Computed values

At the HSEsol level, a (0 1 0)-oriented surface of Ag3InMg2 (Cmmm) (20.8 Å thick film) shows a calculated energy band gap of 0.0 eV.
According to GGA-PBEsol, the (010) surface of KGa (Pnma) (8.9 Å film) (remark: doubtful: the gap is so narrow that the bands may be crossed or inverted) has a calculated energy band gap of 0.0 eV.
According to r²SCAN, a (0 1 0)-oriented surface of CsF6LaRb2 (C2/m) (14.0 Å thick film) has a calculated energy band gap of 6.0 eV.
According to r2SCAN+D3(BJ)+SOC, a (1 1 0)-oriented surface of La4Sr (I4/mmm) (7.8 Å thick film) has a calculated energy band gap of 0.0 eV.
At the HISS level, the (001) surface of Ti3Cu2Al4 (C2/m) (13.5 Å film) shows a calculated energy band gap of 0.0 eV.
According to DD-r2SCANH, MgTe (P42/mnm) has a calculated energy band gap of 4.0 eV. Experiment gives MgTe (phase not stated) a band gap of 3.6 eV.
At the TASK level, a (0 1 0)-oriented surface of MgPb3S3Se (Cm) (6.1 Å thick film) shows a calculated energy band gap of 1.6 eV.
At the PBE0 level, wurtzite AlAs shows a calculated energy band gap of 3.0 eV. Experimentally, AlAs (zincblende, F-43m) has a band gap of 2.15 eV (300 K, indirect, excitonic gap, photoluminescence).
At the HSE level, Ag4AsIn2SbSe8 (Cm) shows a calculated energy band gap of 1.8 eV.
At the r²SCAN level, a (0 0 1)-oriented surface of Mn3P (Cmcm) (3.4 Å thick film) (remark: not the ground state) shows a calculated energy band gap of 0.0 eV. In experiments on bulk Mn3P (I-4), the band gap is 0 eV (a metal, no gap).
According to GGA-PBEsol, the (100) surface of IrSi (P21/c) (12.6 Å film) has a calculated energy band gap of 0.0 eV.
According to HSEsol+SOC, RhSrZn (Pnma) has a calculated energy band gap of 0.0 eV.
At the r2SCAN+D3(BJ) level, a two-dimensional (2D) nanosheet of S3TaTeW (Cm) (2 ML) shows a calculated energy band gap of 0.0 eV.
According to GGA-PBEsol, a (0 0 1)-oriented surface of B20 NiSi (4.5 Å thick film) has a calculated energy band gap of 0.0 eV. In experiments on bulk NiSi (Pnma), the band gap is 0 eV (metallic, no gap).
At the HSE level, a slab model of the (010) surface of AuPd6Zn2 (t_film ≈ 11 Å, surface ∥ parent {001}_tet) shows a calculated energy band gap of 0.0 eV.
According to HISS, S5SeZn6 (C222) has a calculated energy band gap of 3.7 eV.
At the GGA-PBEsol level, Au4InSi (P-1) shows a calculated energy band gap of 0.0 eV.
At the PBEsol+SOC level, Co3GeSc2 (P63/mmc) shows a calculated energy band gap of 0.0 eV.
At the HISS level, a (1 0 0)-oriented surface of Cl2F2Fr2Hg (I4/mmm) (5.0 Å thick film) shows a calculated energy band gap of 5.2 eV.
At the rVV10 level, a sheet of NbSeTe (R3m) (2 layers) shows a calculated energy band gap of 0.0 eV.
According to HSE, the (100) surface of Hf2Rh2Au (P4/mbm) (3.7 Å film) has a calculated energy band gap of 0.0 eV.
According to HSEsol, PtSe6SnV (Cm) has a calculated energy band gap of 0.0 eV.
At the WC level, AgCd4Li4Ti (P4/m) shows a calculated energy band gap of 0.0 eV.
According to HSE12s, a (11-20)-oriented surface of Ag2Au3In (P-6m2) (8.9 Å thick film) has a calculated energy band gap of 0.0 eV.